First-principles data

When hexagonal lanthanum oxide [P-3m1] (uniaxially strained by +1.5% along [11-20]) is calculated with MS1, the average volume per atom is 16.5 Å³ per atom. In experiments on unstrained La2O3 (Ia-3), the volume is 18.62 Å³/atom (diffraction).
When φ-AgIn2 (at 2 GPa) is calculated with r2SCAN meta-GGA, the average volume per atom is 21.8 Å³ per atom. Measurements on AgIn2 (I4/mcm) at ambient pressure find a volume of 22.17 Å³/atom (diffraction).
When AgIn2PS2 [I-4m2] is calculated with PET-MAD-S 1.6 (machine-learned potential), the average volume per atom is 25.0 Å³ per atom.
We ran r2SCAN meta-GGA on Li2SrCaSb2 [P-3m1] and found that its average volume per atom is 26.3 Å³ per atom.
We ran DFT-LDA on SrAuP [Cmcm] and found that its average volume per atom is 21.9 Å³ per atom.
When La2CoNiO6 [R-3] is calculated with HSE06 hybrid DFT, the average volume per atom is 11.3 Å³ per atom.
We ran LC-ωPBE on aluminum antimonide [P4_2/mnm] and found that its average volume per atom is 29.5 Å³ per atom. As measured, AlSb (F-43m) has a volume of 28.86 Å³/atom (diffraction).
When Ga2AlN2P [Imm2] (ε_biax = +0.5% in the (100) plane) is calculated with r2SCAN meta-GGA, the average volume per atom is 13.8 Å³ per atom.
When alpha-tin monoxide (uniaxially strained by -3% along [110]) is calculated with HSE06+D3(BJ), the average volume per atom is 16.2 Å³ per atom. Experiment gives unstrained SnO (P4/nmm) a volume of 18.13 Å³/atom (296 K, diffraction).
When LiAgS [Cmme] is calculated with GGA-PBEsol, the average volume per atom is 18.5 Å³ per atom.
When K3RbTl4S4 [P3m1] is calculated with GGA-PBEsol, the average volume per atom is 31.5 Å³ per atom.
When InP [P42/mnm] is calculated with HSE06 hybrid DFT, the average volume per atom is 27.1 Å³ per atom. Measurements on InP (F-43m) find a volume of 25.41 Å³/atom (diffraction).